At the r²SCAN level, HfCoSi (space group F-43m, cubic) (external pressure of 16 GPa) shows a density of states within about 0.2 eV of the Fermi level of 0.852 states/eV per atom, a mean Fermi velocity of 2.283 10⁵ m/s, a spin polarisation near the Fermi level of -68.16 % and a largest spin moment on one atom of 0.632 μB.

At the GGA-PBEsol level, CsMn2P2 (space group I4/mmm, tetragonal) shows a density of states within about 0.2 eV of the Fermi level of 0.669 states/eV per atom, a spin polarisation near the Fermi level of -64.38 % and a largest spin moment on one atom of 1.752 μB. Experiment gives it an ordered moment of 2.94 μB (for Mn, 3.5 K, neutron powder diffraction).

According to rSCAN, beta-NbRu has a density of states within about 0.2 eV of the Fermi level of 1.535 states/eV per atom and a mean Fermi velocity of 3.191 10⁵ m/s.

At the SCAN level, δ-tungsten mononitride (space group P-6m2, hexagonal) shows a density of states within about 0.2 eV of the Fermi level of 0.486 states/eV per atom and a mean Fermi velocity of 7.400 10⁵ m/s.

At the GFN1-xTB (tight binding) level, GeSi3C4 (space group R3m, rhombohedral) (remark: doubtful: it relaxed to a cell whose proportions differ from the given one's by over 8%) shows a density of states within about 0.2 eV of the Fermi level of 0.133 states/eV per atom.

At the WC level, CoNiGeSi (space group Pm, monoclinic) shows a density of states within about 0.2 eV of the Fermi level of 0.370 states/eV per atom.

At the DFT-LDA level, TiTaSe4 (space group P-3m1, trigonal) shows a density of states within about 0.2 eV of the Fermi level of 0.442 states/eV per atom.

At the vdW-DF-cx level, NiCu2Al (space group Cmmm, orthorhombic) shows a density of states within about 0.2 eV of the Fermi level of 0.517 states/eV per atom and a mean Fermi velocity of 4.705 10⁵ m/s.

At the r²SCAN+SOC level, SnSi3C2Ge2 (space group P3m1) shows a density of states within about 0.2 eV of the Fermi level of 0.185 states/eV per atom.

At the GGA-PBEsol level, Si5Ge3Sn2 (space group R3m, rhombohedral) (uniaxial [0001] strain of -1.2%) shows a density of states within about 0.2 eV of the Fermi level of 0.056 states/eV per atom, an energy relative to the unstrained cell of 1.584 meV/atom and a uniaxial stress, positive in tension of -1.680 GPa.

According to GGA-PBEsol, PtNi2 (space group I4/mmm) (on the lattice of FeNi2) has a density of states within about 0.2 eV of the Fermi level of 1.480 states/eV per atom, a mean Fermi velocity of 3.141 10⁵ m/s, a spin polarisation near the Fermi level of -56.65 % and a largest spin moment on one atom of 0.618 μB.

At the WC level, Pd2Cu (space group Cmcm, orthorhombic) (external pressure of 8 GPa) shows a density of states within about 0.2 eV of the Fermi level of 0.897 states/eV per atom.

At the GGA-PBEsol level, ZrPdAuIn (space group P4mm, tetragonal) (constrained to the ZrNiAuIn lattice) shows a density of states within about 0.2 eV of the Fermi level of 0.550 states/eV per atom and a mean Fermi velocity of 4.512 10⁵ m/s.

At the r²SCAN+rVV10 level, a free-standing 2D crystal of Nb2S3Se shows a density of states within about 0.2 eV of the Fermi level of 0.704 states/eV per atom.

At the GGA-PBE level, RhCoPt2 (space group C2/m, monoclinic) shows a density of states within about 0.2 eV of the Fermi level of 1.358 states/eV per atom, a mean Fermi velocity of 3.054 10⁵ m/s, a spin polarisation near the Fermi level of -18.91 % and a largest spin moment on one atom of 1.994 μB.

According to GGA-PBE, TaRu2Co (space group P4/mmm, tetragonal) has a density of states within about 0.2 eV of the Fermi level of 1.161 states/eV per atom, a mean Fermi velocity of 3.620 10⁵ m/s, a shear modulus (Hill average) of 124.1 GPa, a Young's modulus (Hill average) of 322.2 GPa, an elastic constant C11 of 367.7 GPa and an elastic constant C12 of 205.4 GPa.

At the GGA-PBE level, Sn3As2 (space group Pn-3m, cubic) (external pressure of 0.5 GPa) (remark: doubtful: the k-mesh, or the interpolation on it, may be too coarse) shows a density of states within about 0.2 eV of the Fermi level of 0.284 states/eV per atom.

At the DFT-LDA level, CoAl3 (space group P4/mmm) (+2.4% biaxial strain in the (001) plane) shows a density of states within about 0.2 eV of the Fermi level of 0.510 states/eV per atom, a mean Fermi velocity of 5.215 10⁵ m/s and a mean in-plane stress, positive in tension of 4.347 GPa.

According to WC, TiNbCl6 (space group Fm-3m, cubic) (external pressure of 4 GPa) has a density of states within about 0.2 eV of the Fermi level of 0.537 states/eV per atom.

At the GGA-PBEsol level, RuCu (space group Pm-3m, cubic) shows a density of states within about 0.2 eV of the Fermi level of 1.169 states/eV per atom, a mean Fermi velocity of 3.982 10⁵ m/s, a shear modulus (Hill average) of 73.10 GPa, a Young's modulus (Hill average) of 199.6 GPa, an elastic constant C11 of 263.5 GPa and an elastic constant C12 of 239.3 GPa.

At the GGA-PBEsol level, L10 NiPt (space group P4/mmm, tetragonal) shows a density of states within about 0.2 eV of the Fermi level of 1.494 states/eV per atom, a mean Fermi velocity of 3.143 10⁵ m/s, a spin polarisation near the Fermi level of -44.53 %, a largest spin moment on one atom of 0.691 μB and an energy relative to the CuPt type structure of -42.51 meV/atom. Experimentally, Ni0.5Pt0.5 (alloy, Fm-3m) has an ordered moment of 0.28 μB (for Ni, magnetic diffuse neutron scattering).

At the DFT-LDA level, NbSSe (space group R3m, rhombohedral) ((0001) in-plane biaxial strain of -0.8%) shows a density of states within about 0.2 eV of the Fermi level of 0.870 states/eV per atom and a mean Fermi velocity of 2.364 10⁵ m/s.

At the DFT-LDA level, rock-salt cadmium telluride (space group Fm-3m, cubic) shows a density of states within about 0.2 eV of the Fermi level of 0.472 states/eV per atom and a mean Fermi velocity of 5.605 10⁵ m/s.

According to SCAN, CePtIn (space group P-62m, hexagonal) ((0001) in-plane biaxial strain of +0.5%) has a density of states within about 0.2 eV of the Fermi level of 1.103 states/eV per atom.